Within DD-r2SCANH, zinc-blende GaN (space group F-43m) is found to have a theoretical widest gap near the Fermi level of 3.495 eV and a theoretical gap between filled and empty levels of 3.495 eV. As measured, it has a band gap of 3.23 eV (cubic, 300 K).

Substitutional Na on the Sn site (Na_Sn) in Sr2SnO4 (space group P4_2/ncm) (sublattice concentration 1/4) was studied in HISS, where its theoretical widest gap near the Fermi level equals 2.008 eV, its theoretical gap between filled and empty levels equals 0.323 eV, its net spin moment of the cell equals 3 μB and its largest spin moment on one atom equals 0.878 μB. In the lab, undoped Sr2SnO4 (Cmce) shows an optical gap of 4.6 eV (roughly, at an unstated temperature, by optical absorption).

Within r2SCAN0, substitutional I on the Cl site (I_Cl) in Sr2CN2ClBr (space group Cm) (sublattice concentration 1/6) is found to have a theoretical widest gap near the Fermi level of 6.197 eV and a theoretical gap between filled and empty levels of 6.197 eV.

Within hybrid DFT (HSE06), substitutional Sn on the Ge site (Sn_Ge) in Ta2GeO6 (space group Cc) (sublattice concentration 1/4) is found to have a theoretical widest gap near the Fermi level of 3.286 eV and a theoretical gap between filled and empty levels of 3.286 eV.

Within hybrid DFT (HSE06), Zn3S2Te (space group Imm2) is found to have a theoretical widest gap near the Fermi level of 2.169 eV and a theoretical gap between filled and empty levels of 2.169 eV.

La substituting for Zr in cubic BaZrO3 (space group Pm-3m) (1 in 8) was studied in hybrid DFT (HSE06), where its theoretical widest gap near the Fermi level equals 4.030 eV, its theoretical gap between filled and empty levels equals 0.000 eV, its net spin moment of the cell equals 1 μB and its largest spin moment on one atom equals 0.205 μB. Measurements on undoped BaZrO3 (Pm-3m) find a band gap of 4.93 eV (powder, diffuse reflectance).

Within r2SCANh, Se substituting for O (next to 5 Li and 1 U) in Li4UO5 (space group I4/m) (1 in 20) is found to have a theoretical widest gap near the Fermi level of 2.544 eV and a theoretical gap between filled and empty levels of 2.544 eV.

Substitutional Te on the Pb site (Te_Pb) (3-fold site) in Pb3O4 (space group P4_2/mbc) (sublattice concentration 1/12) was studied in DD-r2SCANH, where its theoretical widest gap near the Fermi level equals 2.481 eV and its theoretical gap between filled and empty levels equals 2.481 eV. Measurements on undoped Pb3O4 (red lead, P42/mbc) find a band gap of 2.14 eV.

ScAlO3 perovskite was studied in DD-RSH-CAM, where its theoretical widest gap near the Fermi level equals 8.499 eV and its theoretical gap between filled and empty levels equals 8.499 eV.

The neutral S vacancy (V_S) (site 2 of 2) in Pb5S4Te (space group Immm) (supercell size: 30 atoms) was studied in DD-r2SCANH, where its theoretical widest gap near the Fermi level equals 0.479 eV and its theoretical gap between filled and empty levels equals 0.479 eV.

Substitutional vanadium on the Zn site in ZnSiO3 (space group Ibam) (sublattice concentration 1/8) was studied in DFT (r2SCAN) (remark: doubtful), where its theoretical widest gap near the Fermi level equals 3.019 eV.

Within CAM-B3LYP, Se substituting for S in CaPd3S4 (space group Pm-3n) (1 in 16) (remark: doubtful) is found to have a theoretical widest gap near the Fermi level of 1.923 eV and a theoretical gap between filled and empty levels of 1.923 eV.

A neutral Cd-on-Zn antisite defect (Cd_Zn) (next to 2 S and 2 Se) in Cd3Zn3S4Se2 (space group P-4m2) (supercell size: 24 atoms) was studied in DD-r2SCANH, where its theoretical widest gap near the Fermi level equals 2.616 eV and its theoretical gap between filled and empty levels equals 2.616 eV.

HgZnSSe (space group Pm) was studied in DD-r2SCANH, where its theoretical widest gap near the Fermi level equals 1.147 eV and its theoretical gap between filled and empty levels equals 1.147 eV.

Within hybrid DFT (HSE06), CuFeBr2I2 (space group C2) (remark: not the ground state) is found to have a theoretical widest gap near the Fermi level of 1.607 eV, a theoretical gap between filled and empty levels of 1.607 eV and a largest spin moment on one atom of 3.905 μB.

Within hybrid DFT (HSE06), CsLaS2 (space group R-3m) is found to have a theoretical widest gap near the Fermi level of 3.358 eV and a theoretical gap between filled and empty levels of 3.358 eV.

Substitutional W on the Mn site (W_Mn) in a sheet of MgMn2O8 (sublattice concentration 1/6) was studied in HISS (remark: doubtful: differences from other cells or methods may come from unequal k-meshes, smearings or other settings), where its theoretical widest gap near the Fermi level equals 1.915 eV, its theoretical gap between filled and empty levels equals 1.915 eV and its largest spin moment on one atom equals 0.710 μB.

Within hybrid DFT (HSE06), substitutional S on the Cl site (S_Cl) in a sheet of LiO2Cl (sublattice concentration 1/8) is found to have a theoretical widest gap near the Fermi level of 2.936 eV, a theoretical gap between filled and empty levels of 2.936 eV and a net spin moment of the cell of 1 μB.

Within DFT (LDA), a neutral Cd-on-Zn antisite defect (Cd_Zn) (site 1 of 2) in MgCdZn2Te4 (space group I-4) (supercell size: 40 atoms) is found to have a theoretical widest gap near the Fermi level of 1.166 eV and a theoretical gap between filled and empty levels of 1.166 eV.

Within hybrid DFT (HSE06), neutral interstitial O (O_i) in SrSbAsO6 (space group P312) (supercell size: 27 atoms) is found to have a theoretical widest gap near the Fermi level of 4.334 eV and a theoretical gap between filled and empty levels of 4.334 eV.

Within HISS, substitutional Re on the Sr site (Re_Sr) (17-fold site) in β-Sr2SiO4 (sublattice concentration 1/16) is found to have a theoretical widest gap near the Fermi level of 3.095 eV, a theoretical gap between filled and empty levels of 3.095 eV, a net spin moment of the cell of 3 μB and a largest spin moment on one atom of 1.841 μB.

Within HISS, TiVCl6 (space group C2/m) is found to have a theoretical widest gap near the Fermi level of 1.862 eV, a theoretical gap between filled and empty levels of 1.862 eV and a largest spin moment on one atom of 2.421 μB.

Within WC, Ca substituting for K in KNbO3 (space group P4mm) (25% Ca) is found to have a theoretical widest gap near the Fermi level of 1.813 eV and a theoretical gap between filled and empty levels of 0.000 eV.

Na2YScSe4 (space group P2/m) was studied in DD-RSH-CAM, where its theoretical widest gap near the Fermi level equals 2.925 eV and its theoretical gap between filled and empty levels equals 2.925 eV.

Pb substituting for Al (site 4 of 4) in Al2BP2As (space group P3m1) (1 in 16) was studied in r2SCAN+rVV10, where its theoretical widest gap near the Fermi level equals 0.558 eV and its theoretical gap between filled and empty levels equals 0.000 eV.

Within DD-r2SCANH, substitutional Hf on the Lu site (Hf_Lu) in M'-LuTaO4 (space group P2/c) (sublattice concentration 1/4) is found to have a theoretical widest gap near the Fermi level of 4.089 eV, a theoretical gap between filled and empty levels of 2.070 eV and a net spin moment of the cell of 1 μB.

A neutral Al-on-Ga antisite defect (Al_Ga) in GaAlS3 (space group Pnma) (supercell size: 40 atoms) was studied in DFT-PBEsol, where its theoretical widest gap near the Fermi level equals 2.717 eV and its theoretical gap between filled and empty levels equals 2.717 eV.

Within hybrid DFT (HSE06), In substituting for Cd in CdP2 (space group Pna21) (1 in 8) is found to have a theoretical widest gap near the Fermi level of 1.911 eV and a theoretical gap between filled and empty levels of 0.000 eV. As measured, undoped CdP2 (P43212) has a band gap of 2.02 eV (single crystal, 293 K).

The neutral O vacancy (V_O) (next to 1 Ir) in La6IrO12 (space group R-3) (supercell size: 38 atoms) was studied in DSH (remark: doubtful), where its theoretical widest gap near the Fermi level equals 2.530 eV.

Within evGW0@PBEsol, Ag3AsS4 (space group Pmn2_1) (remark: doubtful) is found to have a theoretical widest gap near the Fermi level of 0.871 eV.

Within DFT-PBEsol, Ga3AlP2As2 (space group P-4m2) is found to have a theoretical widest gap near the Fermi level of 1.155 eV and a theoretical gap between filled and empty levels of 1.155 eV.

Within DFT-PBEsol, a neutral Si vacancy in Cr2Si2O7 (space group C2/m) (33-atom cell) (remark: not the ground state) is found to have a theoretical widest gap near the Fermi level of 0.296 eV and a theoretical gap between filled and empty levels of 0.080 eV.